Calculations on cubic Cr₆InSi (Pm3̄) (-1% biaxial strain parallel to (001)) with r2SCAN meta-GGA yield an atomic volume of 12.3 A^3/atom.
With GGA-PBEsol, we obtain for trigonal ordered Al₀.₅Ga₀.₅N (P3m1) an atomic volume of 10.9 A^3/atom.
Calculations on trigonal Ta₂WVTe₈ (P3m1) (+0.8% biaxial strain parallel to (0001)) with rev-vdW-DF2 (remark: doubtful) yield an electronic density of states near the Fermi level (within about 0.4 eV) of 0.551 states/eV per atom and a ΔE vs. the undeformed cell of 1.181 meV/atom.
With DFT-LDA, we obtain for orthorhombic Y₂ScGaN₄ (Pmm2) (remark: doubtful: it includes the strain energy of another functional's geometry) a formation energy from the elements of -1.83 eV per atom.
Calculations on monoclinic Ga₃AlN₂As₂ (Pm) (+2% (001) biaxial strain, out-of-plane dimension fixed) with HSE06 hybrid DFT yield an electronic density of states near the Fermi level (within about 0.2 eV) of 0.011 states/eV per atom.
Calculations on tetragonal TiAlCo₂ (P4/mmm) with SevenNet-l3i5 (machine-learned potential) yield a Hill-averaged shear modulus GH of 58.67 GPa, a polycrystalline Young's modulus (Hill) of 159.8 GPa, an elastic constant C11 of 272.7 GPa, an elastic constant C12 of 131.9 GPa, an elastic constant C13 of 170.5 GPa and an elastic constant C33 of 239.1 GPa.
Calculations on Al5GaN5As (P1) (+1.2% biaxial strain in the (001) plane) with GGA-PBEsol yield an atomic volume of 12.3 A^3/atom.
With GGA-PBEsol, we obtain for tetragonal TiRu₂Ni₃Al₄ (P4mm) a reflectance at 589 nm of 47.89 %, a refractive index at a wavelength of 589 nm of 3.128, an Im(ñ) at 589 nm of 2.640, a refractive index at a wavelength of 193 nm of 1.632 and an Im(ñ) at 193 nm of 2.153.
With MS1, we obtain for monoclinic K₂HgCl₄ (C2/m) an atomic volume of 30.7 A^3/atom. Experimentally, K2HgCl4 (Pnma) has a volume of 30.60 Å³/atom (diffraction).
With r2SCAN+D3(BJ)-ATM, we obtain for C22H18N4O6S2 (P21/c) a calculated direct band gap of 1.601 eV.
With HSE12s, we obtain for tetragonal BaSr₄Y₄ (I4/mmm) (keeping the BaSr₄Ca₄ lattice) an electronic density of states near the Fermi level (within about 0.2 eV) of 2.065 states/eV per atom.
Calculations on rhombohedral C₄F₆ (R3̄m) (P = 1.5 GPa) with r2SCANh yield a calculated direct band gap of 7.339 eV.
Calculations on orthorhombic La₄Au₃Zn (Pmm2) with SevenNet-0 (machine-learned potential) yield a Hill-averaged shear modulus GH of 8.90 GPa, a polycrystalline Young's modulus (Hill) of 25.35 GPa, a νH of 0.425, an isotropic aggregate VP of 2.756 km/s, a transverse wave speed cT in a polycrystalline solid of 0.997 km/s and a Debye temperature ΘD from the average sound velocity of 110.9 K.
With GGA-PBEsol, we obtain for rhombohedral ordered PbS₀.₂₅Te₀.₇₅ (R3m) an atomic volume of 32.4 A^3/atom.
Calculations on triclinic Bi₅Sb₃O₁₄ (P1̄) with r2SCAN0 yield a calculated direct band gap of 3.125 eV.
Calculations on monoclinic Cu₂MnSiS₃Se (Cm) with PET-OMat-S (machine-learned potential) yield an atomic volume of 19.3 A^3/atom.
With r2SCAN meta-GGA, we obtain for rhombohedral GaBN₂ (R3m) an elastic constant C13 of 111.8 GPa, an elastic constant C33 of 690.3 GPa, an elastic constant C44 of 125.9 GPa, a νH of 0.292, a Vickers hardness HV from an empirical formula of 18.34 GPa and an isotropic aggregate VP of 8.898 km/s.
With MACE-MPA-0 (machine-learned potential), we obtain for triclinic Ba₄Hg₂AsP₃ (P1) (ordering with P1 symmetry, 44% of pairs unlike) a bulk modulus of 36 GPa.
With PBEsol+DMFT, we obtain for Mg2Ni3As (R-3m) a largest long-lived d-shell local moment in the paramagnetic state of 0.052 μ_B, a maximum equal-time d-shell moment of 0.935 μ_B and a m*/m_band of 1.226.
Calculations on hexagonal LaHgGa (P6₃/mmc) with DFT-LDA yield a formation energy from the elements of -0.62 eV per atom.
Calculations on Rb3NbSe3Te (Cc) with PET-OMAD-S+D3(BJ) (machine-learned potential) yield an atomic volume of 33.7 A^3/atom.
With r2SCAN meta-GGA, we obtain for orthorhombic CaLaNi₂Si₄ (Amm2) an atomic volume of 17.4 A^3/atom.
Calculations on triclinic SrAgAuSiTe₃Se (P1) with GGA-PBEsol yield an atomic volume of 28.5 A^3/atom.
With r2SCAN meta-GGA, we obtain for tetragonal CsRbPb₂Br₆ (P4/mmm) (applied [110]–[001] shear of +1.2%) a ΔE vs. the undeformed cell of 0.081 meV/atom and a σ_shear of 0.051 GPa.